HfAg<sub>2</sub> [P4/nmm] (pressurized to 7.5 GPa) was studied in r²SCAN+SOC, where its density of states N(E) averaged over approximately E<sub>F</sub> ± 0.2 eV equals 0.327 states/eV per atom. Within HSE06+D3(BJ), SbNTe [P21/c] (+1% biaxial strain in the (001) plane) (remark: doubtful: the cells may differ in a second way, such as a distortion that only some of them made, so their differences needn't come from the stated change) is found to have a calculated lowest direct band-gap energy E<sub>dir</sub> of 1.298 eV. K<sub>2</sub>LiF<sub>3</sub> [C2/c] was studied in PBEsol+D3(BJ), where its volume per atom equals 15.0 Å³ per atom. Within r²SCAN+rVV10, HfTi<sub>2</sub>Ag<sub>2</sub>NiAl<sub>3</sub> [Amm2] is found to have a density of states N(E) averaged over approximately E<sub>F</sub> ± 0.2 eV of 0.562 states/eV per atom. Within PBEsol+SOC, AuAlS<sub>2</sub> [I-42d] is found to have a calculated lowest direct band-gap energy E<sub>dir</sub> of 0.607 eV. Within DFT (PBEsol), TiN (under biaxial strain of -1% in the (111) plane) is found to have a volume per atom of 9.2 Å³ per atom. Measurements on unstrained TiN (Fm-3m) find a volume of 9.51 Å³/atom (diffraction). HfSc<sub>3</sub>Ga<sub>4</sub>Sb<sub>4</sub> [I4mm] was studied in r²SCAN+rVV10, where its formation enthalpy equals -0.54 eV per atom. Cs<sub>3</sub>Ga<sub>3</sub>SbAs<sub>2</sub>H<sub>3</sub> [R3] was studied in DFT (PBEsol), where its volume per atom equals 24.9 Å³ per atom. MgBiO<sub>3</sub> [R-3] (under biaxial strain of +1% in the (10-10) plane) was studied in DFT (PBEsol), where its lowest optical phonon frequency at Γ (imaginary shown as negative) equals 96.68 cm^-1. Within DFT (PBEsol), IrSbP [P2<sub>1</sub>/c] (under biaxial strain of -1.5% in the (001) plane) (remark: doubtful) is found to have a mean clamped-ion dielectric constant of 18.78 and a static refractive index n(0) averaged over directions of 4.334. Rb2Sc2F4BrCl3 [I4mm] was studied in DFT (PBEsol), where its mean clamped-ion dielectric constant equals 2.818, its static refractive index n(0) averaged over directions equals 1.679 and its n<sub>e</sub> − n<sub>o</sub> equals 0.160. Within rSCAN, AuNiIn [F-43m] is found to have a formation enthalpy of 0.12 eV per atom. Within DFT (r2SCAN), TlGa<sub>4</sub>AlP<sub>6</sub> [P3m1] is found to have a calculated lowest direct band-gap energy E<sub>dir</sub> of 1.149 eV. Within DFT (r2SCAN), AgGaSe<sub>2</sub> [P-4m2] (+1.6% [110] uniaxial strain) is found to have a volume per atom of 24.9 Å³ per atom. Measurements on unstrained AgGaSe2 (I-42d) find a volume of 24.42 Å³/atom (diffraction). Within DD-RSH-CAM, HfSnS<sub>4</sub> [P-3m1] (using the HfTiS<sub>4</sub> cell parameters) is found to have a calculated lowest direct band-gap energy E<sub>dir</sub> of 2.487 eV. Within DFT (LDA), Nb<sub>3</sub>CoAl<sub>3</sub>Ga<sub>2</sub> [P-62m] is found to have a net spin moment of 0.00 μ_B/atom. Within PBE0, KHS [I4mm] is found to have a calculated lowest direct band-gap energy E<sub>dir</sub> of 4.675 eV. InAl<sub>2</sub>P<sub>2</sub>As [I-4m2] (under biaxial strain of -4.5% in the (110) plane) was studied in GFN1-xTB (tight binding), where its strain energy E<sub>s</sub> equals 28.20 meV per atom and its mean in-plane normal stress in the tension-positive convention equals -4.641 GPa. Within DFT (r2SCAN), Zr2CuH2 [I4/mmm] is found to have a density of states N(E) averaged over approximately E<sub>F</sub> ± 0.2 eV of 0.639 states/eV per atom, a directionally averaged bare plasma frequency of 3.688 eV, a ħω_p,ab of 3.735 eV, a Drude ħω_p (c-axis component) of 3.591 eV, a product of resistivity and electron mean free path, averaged over directions of 13.36 10⁻¹⁶ Ω m² and a ρ<sub>0λ</sub> within the basal plane of 13.20 10⁻¹⁶ Ω m². Within evGW0@r²SCAN, Li<sub>2</sub>GeS<sub>3</sub> [Cc] is found to have a calculated bandgap energy of 4.72 eV. Within rev-vdW-DF2, IrBiS [Pca2<sub>1</sub>] (using the IrSbS cell parameters) is found to have a calculated lowest direct band-gap energy E<sub>dir</sub> of 1.003 eV. Within DFT (PBEsol), ZnCdAl2Ga2O8 [C2/m] is found to have an electron effective mass of 0.27 m_0. TlCdRhF<sub>6</sub> [P312] was studied in DFT (PBEsol) (remark: doubtful: two programs disagree under PBEsol), where its hole effective mass (harmonic mean over directions) equals 3.369 m_0. ordered Ca<sub>4</sub>Sn<sub>0.5</sub>Ge<sub>0.5</sub>P [I4/mmm] (pressurized to 2 GPa) was studied in hybrid DFT (HSE06), where its density of states N(E) averaged over approximately E<sub>F</sub> ± 0.4 eV equals 0.321 states/eV per atom. Within DFT (r2SCAN), SiC [Pnnm] (remark: without LO-TO splitting) is found to have a highest Γ-point phonon frequency of 912 cm^-1. When SiC (3C (zinc blende), F-43m) is measured, the highest zone-centre phonon is 797.5 cm⁻¹ (292 K, FTIR reflectance). Within PET-OMAD-S (machine-learned potential), ordered IrPTe<sub>0.25</sub>Se<sub>0.75</sub> [R3] is found to have a formation enthalpy of -0.63 eV per atom. BaO4I2 [Ccce] was studied in DFT (PBEsol), where its hole effective mass (harmonic mean over directions) equals 1.055 m_0 and its maximum phonon frequency at Γ (simulation cell) equals 718.0 cm^-1. Ni5Ge [Cmmm] was studied in DFT (r2SCAN), where its formation enthalpy equals -0.13 eV per atom. Within AM05, BaLaNO [R3m] (under biaxial strain of +1% in the (10-10) plane) is found to have a volume per atom of 19.8 Å³ per atom. Within optPBE-vdW, GaBP<sub>2</sub> [P-4m2] is found to have a formation enthalpy of -0.21 eV per atom. Na<sub>2</sub>ZnO<sub>2</sub> [R-3m] was studied in DFT (PBEsol), where its calculated bandgap energy equals 0.00 eV. Within DFT (r2SCAN), Pb3Mg2S3Se2 [R3m] (remark: without LO-TO splitting) is found to have a highest Γ-point phonon frequency of 304 cm^-1.